Computed values

Q: What does LAK give for Rh3Si2 (P-3m1) (-2% biaxial strain in the (0001) plane)?
A: The volume is 14.2 A^3/atom.

Q: What does PBEsol give for Ge₂SiC (Cm)?
A: The DOS near EF (about ±0.2 eV) is 0.086 states/eV per atom.

Task: estimate the r2SCAN result for RuZrSi (P6̄2m).
Answer: DOS near EF (about ±0.2 eV) 0.426 states/eV per atom

Task: estimate the PBE result for VNbTaN₃ (Pm) ((100) plane strained biaxially by +2.4%).
Answer: DOS near EF (about ±0.4 eV) 0.140 states/eV per atom, elastic strain energy 25.26 meV per atom and mean in-plane stress σ∥ (positive = tensile) 16.18 GPa

Task: estimate the PBE result for Ta₂AlLaO₈ (C2) ((100) plane strained biaxially by +2%).
Answer: elastic strain energy 6.286 meV per atom and mean in-plane stress σ∥ (positive = tensile) 3.933 GPa

Experimentally, unstrained ZrO2 (P21/c) has a volume of 11.88 Å³/atom (diffraction).
Q: What does r2SCAN give for anatase-type zirconium(IV) oxide ((001) plane strained biaxially by +2%)?
A: The volume is 14.6 A^3/atom.

Task: estimate the GFN1-xTB (tight binding) result for wurtzite aluminum monophosphide (P6₃mc) (uniaxial ε_[112̄0] = +3%, ε⊥ = 0).
Answer: elastic strain energy 6.915 meV per atom and uniaxial tensile stress (negative in compression) 3.305 GPa

Q: What does mBJ give for ordered Ga₀.₂Al₀.₈As (Cm)?
A: The computed lowest direct bandgap is 2.539 eV.

Q: What does PBEsol give for NbTiGe₂Si₂ (C2) (under +1.5% shear between [010] and [100])?
A: The average nearest-neighbor distance ⟨dNN⟩ is 2.576 Å, the distance from titanium to the closest atom in its first coordination shell is 2.596 Å and the longest Ti bond length in the first coordination shell is 3.308 Å.

Q: What does PBE+D3(BJ) give for In2Ga2Se3Te (P3m1) (-2.4% biaxial strain in the (0001) plane)?
A: The elastic strain energy is 9.524 meV per atom and the mean in-plane stress σ∥ (positive = tensile) is -2.253 GPa.

Q: What does optB88-vdW give for Zn₅CdS₃Se₃ (P3m1) (under +0.75% shear between [11̄00] and [112̄0])?
A: The average electron effective mass is 0.11 m0.

As measured, MgTi2O5 (Cmcm) has a formation enthalpy of -2509 kJ/mol (298 K, NIST-JANAF thermochemical tables).
Q: What does BLYP give for MgTi₂O₅ (magnesium dititanate) (Pmmn)?
A: The formation energy is -3.13 eV atom⁻¹.

When CuAl0.5Ga0.5O2 (alloy, R-3m) is measured, the band gap is 2.84 eV (optical absorption).
Task: estimate the GW (G₀W₀@PBE) result for GaAlCu₂O₄ (P3̄m1).
Answer: computed electronic band gap 2.31 eV

Task: estimate the HSE06 result for ZnCoO₂ (P3m1) (ordered, space group P3m1, 17% unlike pairs).
Answer: magnetization M 0.75 μB/atom

As measured, unstrained GaSe (P63/mmc) has a volume of 24.24 Å³/atom (diffraction).
Task: estimate the LDA result for gamma-GaSe (R3m) (+1% biaxial strain in the (0001) plane).
Answer: volume 23.7 A^3/atom

Experimentally, unstrained PbSe (Fm-3m) has a volume of 28.71 Å³/atom (diffraction).
Task: estimate the GFN1-xTB (tight binding) result for rock-salt PbSe (Fm-3m) (+0.8% biaxial strain in the (110) plane).
Answer: volume 26.2 A^3/atom

Task: estimate the PBEsol result for Ir₄TiNb (F4̄3m).
Answer: DOS near EF (about ±0.2 eV) 1.321 states/eV per atom

Task: estimate the r2SCAN result for HfNiMgO₄ (P4₁22).
Answer: computed gap between occupied and unoccupied bands at the sampled k-points (may overestimate the band gap, reported as 0 below 0.1 eV) 2.77 eV

Q: What does PBEsol give for AlAgKF₅ (Pmmm) (under +2.25% shear between [001] and [100])?
A: The elastic strain energy is 0.319 meV per atom and the τ is 0.303 GPa.

As measured, unstrained CdSnO3 (perovskite type, Pnma) has a density of 7.615 g/cm³ (X-ray cell volume).
Q: What does PBEsol give for CdSnO3 (R32) (+0.75% uniaxial strain along [1-100])?
A: The length of lattice vector a is 5.607 Å, the c lattice constant is 14.39 Å, the theoretical density is 7.139 g/cm^3, the average nearest-neighbor distance ⟨dNN⟩ is 2.114 Å, the distance from oxygen to the closest atom in its first coordination shell is 2.068 Å and the longest O bond length in the first coordination shell is 2.202 Å.

Q: What does PBEsol give for CuY₂NaS₄ (Cmcm)?
A: The length of lattice vector a is 3.854 Å, the lattice parameter b is 12.88 Å, the c lattice constant is 13.47 Å, the theoretical density is 3.901 g/cm^3, the average nearest-neighbor distance ⟨dNN⟩ is 2.530 Å and the distance from yttrium to the closest atom in its first coordination shell is 2.684 Å.

Q: What does optB88-vdW give for In₂Ni₉Au (Cmmm) (at a pressure of 6 GPa)?
A: The DOS near EF (about ±0.4 eV) is 1.175 states/eV per atom, the spin polarisation in the vicinity of the Fermi level is -32.43 % and the largest local spin magnetic moment μ_spin is 0.316 Bohr magnetons.

Task: estimate the vdW-DF result for Mn₂K₂RbF₇ (I4/mmm) ((001) plane strained biaxially by +1.5%) (remark: not the ground state; doubtful).
Answer: mh* (harmonic average over directions) 7.369 m0

Task: estimate the PBEsol result for MgSiBi₂ (P3m1).
Answer: volume 33.2 A^3/atom

Q: What does PBE+D3(BJ) give for Re2S3Te (P3m1) (on the lattice of Nb2S3Te)?
A: The average nearest-neighbor distance ⟨dNN⟩ is 2.461 Å and the avg. 1NN shell distance (Re site) is 2.403 Å.

Task: estimate the r2SCAN result for WTaS3Se (P3m1).
Answer: DOS near EF (about ±0.2 eV) 0.390 states/eV per atom

Q: What does rev-vdW-DF2 give for ordered Sn₀.₇₅Ge₀.₂₅O (P2₁) ((010) plane strained biaxially by -3%)?
A: The volume is 17.2 A^3/atom.

Task: estimate the GFN1-xTB (tight binding) result for In2GaAlN4 (Ama2).
Answer: ΔE vs. I4̄ order 24.34 meV per atom

Task: estimate the PBE+rVV10L result for Co2FeAl (Fm-3m) (+1.5% uniaxial strain along [001]) (remark: doubtful).
Answer: DOS near EF (about ±0.2 eV) 0.256 states/eV per atom and spin polarisation in the vicinity of the Fermi level 68.77 %

Q: What does rigid-ion Morse (force field) give for TiAl₂SrO₆ (I4̄2m) (remark: doubtful: it relaxed to a cell whose proportions differ from the given one's by over 8%)?
A: The volume is 10.5 A^3/atom.

Task: estimate the revPBE result for AgLaO₃ (Pm3̄m).
Answer: volume 14.2 A^3/atom

Q: What does r2SCAN give for a 2D slab of ordered HfTe₁.₅S₁.₅ (remark: doubtful)?
A: The work function φ is 4.59 eV.